[r2SCAN + Landauer transport] H at the Σ11 (113)[1-10] symmetric tilt grain boundary in bcc Mo, interstitial, 1.01 solute atoms per nm² (remark: this method missed its lab check on pure metals' clean boundaries; may not be converged): segregation-induced change in GB specific resistance = -0.009 fΩ m², areal resistance = 0.849 fΩ m², R̄ = 50.9 %, area-normalized Landauer conductance = 0.5990 ×10¹⁵ S/m²
[HSE06 (relaxed in HSE06)] F at an interstitial site in amorphous In-Ga oxide (In:Ga = 3:1 at. ratio), fluoride site at q = -1, bond lengths F–Ga 1.86 Å and F–In 2.55 Å, EF at the CBM, referenced to ½F2 (remark: a learned potential made the glass; not checked against measurements; one site in one model): defect formation energy, q = -1 = -2.80 eV
[transition-state theory on rev-vdW-DF2//r2SCAN+rVV10] W(110) (clean surface), tetrakis(dimethylamido)hafnium adsorbed on a full inhibitor layer of 1,3-dimethylimidazol-2-ylidene (bound by IMe → C5H7N2* + ½ H2; 3.4 per nm²), less one molecule per cell,, 1.48 nm² supercell (remark: not checked against measurements; with estimated vibrations): kB T² d ln k_des/dT for molecular desorption at 250 °C = 0.74 eV, log10 of the rate constant for non-dissociative desorption in s⁻¹ at 150 °C = 10.3, log10 of the rate constant for non-dissociative desorption in s⁻¹ at 250 °C = 12.0, log10 of the rate constant for non-dissociative desorption in s⁻¹ at 350 °C = 13.1
[r2SCAN+rVV10] amorphous silicon oxycarbide with 9% C and no H (modelled as Si42C10O64), one HCl molecule, at one cell's bottleneck, in a ring of 8 Si, 2 C and 6 O atoms, centred 1.79 Å from the nearest atom of the undisturbed glass, closest contact H to O 1.58 Å (remark: the glass is a bond-switching model; for the intact gas, which may also react with the glass): jump distance = 8.5 Å, maximum displacement of any glass atom between the initial and final states of the hop = 0.3 Å, saddle-point energy of that single hop relative to its higher-energy endpoint (lower-precision settings) = 3.16 eV, activation energy for that single hop out of the deeper well (coarser computational settings) = 4.50 eV
[r2SCAN with semicore states] amorphous InGaZnO4 (cooled at 270 K/ps), O atom (bonded to 3 Ga at 1.85 to 2.02 Å), defect-free, quenched sample 4 (remark: such values missed their lab check; a learned potential made the glass): C_Q (e²qQ/h) of ¹⁷O = 4.52 MHz
[binary-encounter-Bethe (BEB) theory on Hartree-Fock orbitals with an ωB97M-V threshold] gaseous GeMe3(OtBu), name: (tert-butoxy)trimethylgermane (remark: not checked against measurements): total electron-impact ionization cross section at 70 eV = 23.7 Å², total electron-impact ionization cross section at 100 eV = 23.2 Å², total electron-impact ionization cross section at 200 eV = 18.4 Å², total electron-impact ionization cross section at 500 eV = 10.8 Å², total electron-impact ionization cross section at 1000 eV = 6.54 Å²
[PBEsol on r2SCAN geometries] Mo2N in #141, solute W atoms, rich limits from the elemental reference phases or the onset of spontaneous vacancy formation, neglecting secondary compound phases (remark: the same calculation in r2SCAN missed its lab check; the host's order may not be its lowest; the perfect host can distort, which makes this less sure; may not be converged with the cell's size; this route is in doubt): equilibrium Ea for Mo-vacancy-assisted diffusion from the ground-state site, Mo-rich = 3.30 eV, equilibrium activation energy for diffusion by the Mo vacancy mechanism, relative to its most stable site (N-rich limit) = 3.00 eV
[r2SCAN with HSE06 band edges] c-In2O3, calcium substituting for indium, 24d Wyckoff site, 6-fold oxygen coordination, average distance 2.19 Å, chemical potentials equal to those of the pure elements (remark: not checked against measurements): ΔHf (EF = E_VBM + Eg/2) = -0.85 eV, favored charge state for the Fermi level at the gap center = -1 e
[r2SCAN ΔSCF on r2SCAN+rVV10 geometries] bare Ru(0001) slab, F atom (in F5Mo; bonded to Mo, and to Ru of the surface; F-Mo 1.98 Å, F-surface Ru 2.17 Å; one of 2 alike) of the adsorbed product of the step MoF6 → MoF5* + F*, coverage = 0.99/nm2 (remark: its lab check passed, but had no case like this; the product may have lower forms): F 1s core-level binding energy relative to EF (calibrated against one experimental peak) = 684.08 eV
[r2SCAN] O_i near the a-SiO2/a-InGaZnO4 interface, 3.0 Å into the amorphous InGaZnO4 from interface 2, bonded to 1 In + 1 O at charge +1, bonded to 3 In at charge -2, Fermi level at the VBM of amorphous InGaZnO4, against O2 molecules (remark: one site in one model; not converged with the cell's size; its depth differs with its charge; not checked against measurements): formation energy (q = -2) = 2.93 eV
[HSE06-D3(BJ)//r2SCAN+rVV10 with a ωB97M-V cluster correction] SiO2 (amorphous, Si-CH3 coverage 4.1 nm⁻²), etch step (*O)3Si(CH3) + HF(g) + HF(g) → (*O)2SiF(CH3) + *OH + HF(g) (HF breaking the Si-O back bond, with a second HF as the proton's relay), at the Si atom initially coordinated to three O at 1.61, 1.64 and 1.66 Å and one C at 1.84 Å, breaking the 1.66 Å bond, 1.45 nm² supercell (remark: not checked against measurements; one patch of a glass that a learned potential made; one site of one small amorphous model): energy change on co-adsorbing the two unreacted molecules (negative means bound) = -0.84 eV
[ωB97M-V/SMD//B3LYP-D4] second TS of F⁻-induced Ta–O bond scission in aqueous TaO(OH)2-OTaO(OH)2 (a molecular model of Ta2O5), 3 further explicit waters, etchant at 1 mol/L, a path on which the metal first binds the new group; at this point: Ta-O breaks: bond order (Wiberg) of the Ta–O linkage to the departing fragment = 0.04, IAO partial charge of the central Ta = 1.98 e, leaving O atom charge (IAO) = -0.84 e
[ωB97M-V//ωB97X-D3(BJ)] the gas-phase dissociation CoMe(CO)⁺ → Co(CO)⁺ + CH3 (remark: not checked against measurements): 0 K dissociation energy = 1.69 eV
[rev-vdW-DF2] solid Co(C5Me5)2, molecular crystal, space group Cmce, 2 formula units per primitive cell (remark: this method missed its lab check on differences between like compounds; melting and decomposition are ignored; this method overstates metal-organics' vapor pressures, on average over tenfold; the crystal has an imaginary mode; a very soft mode may overstate the entropy and pressure; this functional's sublimation energies depend on the pseudopotentials): log₁₀[p_vap(25 °C)/Pa] = -3.6, log₁₀[p_vap(100 °C)/Pa] = 0.4, log₁₀[p_vap(150 °C)/Pa] = 2.2, log₁₀[p_vap(200 °C)/Pa] = 3.7, sublimation temperature at 1 Torr vapor pressure = 419 K
[r2SCAN with HSE06 band edges] cubic AlAs, gallium substituting for aluminum, chemical potentials referenced to the elemental phases (remark: not checked against measurements): ΔHf (EF = E_VBM + Eg/2) = 0.37 eV, favored charge state for the Fermi level at the gap center = 0.00 e
[r2SCAN on r2SCAN+rVV10 geometries] bare Ir(111) slab, Zn atom (in C2H5Zn; bonded to C, and to 3 Ir of the surface) of reacted ZnEt2 (split into C2H5Zn (on Ir) and C2H5 (on Ir)), coverage = 0.98/nm2 (remark: other products may be lower): Bader charge on Zn in the ground state = 0.62 e, Bader charge on core-ionised Zn, counting the hole's positive charge = 1.00 e, screening electrons gained by the adsorbate with the core hole (Bader count, which overstates charge transfer) = 0.67
[LAK on r2SCAN geometries] non-crystalline In–Ga–Zn oxide with [In]:[Ga]:[Zn] = 1:1:4, Zn atom (bonded to 4 O; 1.74 Å from the defect) at an O vacancy (charge +2; the missing O was bonded to 1 In, 1 Ga and 2 Zn; nearest metals Zn at 1.7 Å, Zn at 2.1 Å, Ga at 2.3 Å, In at 2.7 Å and Zn at 3.1 Å) (remark: such values missed their lab check; a learned potential made the glass): ⁶⁷Zn NMR quadrupolar coupling parameter C_Q = 17.6 MHz
[r2SCAN] LaCuSb2 in #129 (remark: without dispersion, so weakly bound layers or chains may lie too far apart): a-axis length = 4.370 Å, lattice parameter c = 10.532 Å; vs experiment: a = 4.367, c = 10.373 Å (295 K, powder XRD with Si standard)
[r2SCAN with HSE06 band edges] monoclinic HfO2 in P21/c, Ta on Hf's site (remark: spin-orbit coupling matters here, and is left out; less sure for a partly filled d or f shell; the host's gap may be too narrow; this method missed its lab check): trap level Et − Ev (+1/0) = 4.48 eV, trap depth Ec − Et (+1/0) = 1.21 eV, trap level Et − Ev (0/−1) = 4.96 eV, trap depth Ec − Et (0/−1) = 0.72 eV
[r2SCAN] CuAu-ordered GaAlAs2 in #115, ruthenium interstitial, ordered alloy (remark: the spin is unsure; a lower state may be missing): no. of unpaired e⁻ (charge +2) = 0.0, no. of unpaired e⁻ (charge +1) = 1, no. of unpaired e⁻ (charge 0) = 2, no. of unpaired e⁻ (charge -2) = 0.0, μ_Ru in the PAW sphere at defect charge state q = +1 = 0.78 μ_B, μ_Ru in the PAW sphere at defect charge state q = 0 = 1.49 μ_B
[r2SCAN+rVV10] AlN in the flat-layer P6_3/mmc-type hexagonal structure (planarity imposed), with Zn on 12.5% and Hf on 12.5% of cation sites, σ = 0, single SQS configuration, Al36Zn6Hf6N48 (remark: not checked against measurements): energy difference from the wurtzite phase, E − E_wurtzite = 164.7 meV per formula unit
[ωB97X-D3(BJ)] reactant complex of the gas-phase ligand exchange Rh(C2H4)2Cp + AlCl3 → Rh(C2H4)2Cl + AlCpCl2, 2S+1 = 1: distance between the Rh and C atoms whose bond is broken in the reaction = 2.19 Å, rhodium-carbon bond order from Mayer analysis for the bond that the reaction breaks = 2.25, distance between the Al and Cl atoms whose bond is broken in the reaction = 2.15 Å, aluminum-chlorine bond order from Mayer analysis for the bond that the reaction breaks = 1.05, Rh-Cl bond distance (bond that forms during the reaction) = 3.76 Å, Mayer bond order of the Rh–Cl bond formed in the reaction = 0.03
[r2SCAN] GaSb in #216, intrinsic SF on (111), biaxially stretched by 2% in the plane: expansion normal to the fault plane = 0.044 Å, electron potential energy discontinuity at the fault, positive if higher on the cation-face side = -0.009 eV
[r2SCAN-D4//PBE0-D3(BJ)] the gas-phase reaction TeEt2 + HF → TeEtF + C2H6 (remark: not checked against measurements): ΔH_rxn at 298 K = -1.6 kJ mol⁻¹
[r2SCAN + T-matrix and Boltzmann transport] 4H-SiC in P63mc, B on C's site, 4H polytype, quasi-cubic (k) C site, neutral, 1 unpaired electron, 1e20 defects/cm³, averaged over directions (remark: this method missed its lab check; leaves out scattering by the defect's spin or reorientation; rough, as its electronic state depends on the k-points; the force constants are rough): lattice thermal conductivity at room temperature with defect scattering from the mass difference only = 428 W/(m·K), lattice thermal conductivity κL at room temperature including only the force-constant perturbation of the defect = 212 W/(m·K)
[RPBE ΔSCF on r2SCAN+rVV10 geometries] bare RuAl(110), Cl atom (bonded to Si) of intact adsorbed SiHCl3, coverage 1.00 per nm² (remark: its lab check passed, but had no case like this; at best metastable, as a reacted form is lower; the hole is probably overscreened in this small cell; a charge-transfer final state, so the main line may lie higher): Cl 2p3/2 core-level binding energy relative to EF (calibrated against one experimental peak) = 200.69 eV
[r2SCAN+rVV10 with PBEsol's Born charges and ε∞] perovskite polymorph of SrZrO3, (001) film, biaxial ε∥ = +3%, SG Pnma, pc axes a ≤ b, monodomain, 0 K, const. strain (remark: not checked against measurements): minimum principal static relative permittivity = 31.0, middle eigenvalue of the static dielectric tensor = 55.2, static relative permittivity εr (maximum principal value) = 94.8
[B2GP-PLYP-D3(BJ)//ωB97X-D3(BJ)] dissociative electron attachment to gas-phase SnH3I yielding SnH2I⁻ + H (remark: not checked against measurements): thermochemical threshold at 0 K = 0.35 eV
[r2SCAN+rVV10//rev-vdW-DF2] adlayer of atomic Pt on Si-terminated PtSi(011) (axes b < a < c), surface cell area 1.58 nm² (remark: not checked against measurements; the surface itself rearranges; at best metastable in rev-vdW-DF2; lies above a mixture of thinner and denser layers in rev-vdW-DF2; may be far too high, as forms that rebuild the surface were set aside): mean energy of formation per adsorbate from Pt(s) at 13.3 per nm² = 0.05 eV, mean energy of formation per adsorbate from Pt(s) at 15.2 per nm² = 0.04 eV, mean energy of formation per adsorbate from Pt(s) at 15.8 per nm² = 0.05 eV
[r2SCAN] missing O atom near the interface of amorphous HfO2 with amorphous InGaZn4O7, 6.7 Å into the amorphous InGaZn4O7 from interface 1, total charge +1, reaction: H in the O vacancy → the vacancy + H on a nearby anion (remark: one path at one site in one model; the products have a lower arrangement; only H's modes are counted; not checked against measurements): change in forward barrier height due to zero-point energy, for hydrogen = -0.081 eV, forward-barrier shift from zero-point motion with deuterium = -0.058 eV, zero-point shift of the backward barrier, protium = -0.170 eV, zero-point energy correction to the reverse barrier for deuterium = -0.120 eV, zero-point energy correction to the reaction energy, with hydrogen = 0.089 eV, reaction-energy shift from zero-point motion for ²H = 0.063 eV
[r2SCAN] non-crystalline In–Ga–Zn oxide with [In]:[Ga]:[Zn] = 1:2:1, O atom (bonded to 1 In, 1 Ga and 1 Zn; 3.94 Å from the defect) at interstitial H (charge -1; as a hydroxyl; nearest metals Zn at 2.3 Å, Zn at 2.4 Å, Ga at 2.5 Å, In at 2.7 Å and In at 3.0 Å) (remark: not checked against measurements; a learned potential made the glass; metals trap two of the electrons, and in HSE06 such forms are almost never as stable as charge +1; without the cell's charged background, about 0.2 eV higher per unit of positive charge; with the core hole its sign may differ): O 1s binding energy shift in the initial-state approximation, relative to the O mean in the pristine film = -0.83 eV, defect-induced initial-state shift in the O 1s binding energy of the same atom = -0.02 eV
[PBEsol + Boltzmann transport with a constant mean free path] TiP in P63/mmc, r2SCAN structure (remark: the same calculation in r2SCAN missed its lab check; the mean Hall coefficient's sign depends on the scattering that is assumed): low-field Hall coefficient R0 for H ∥ a at T = 295 K = 0.301 ×10⁻¹⁰ m³/C, low-field ordinary Hall coefficient RH at 295 K for B ∥ c = -4.31 ×10⁻¹⁰ m³/C, ordinary RH at 295 K (low-field limit, directional average, negative if electron-like) = -1.24 ×10⁻¹⁰ m³/C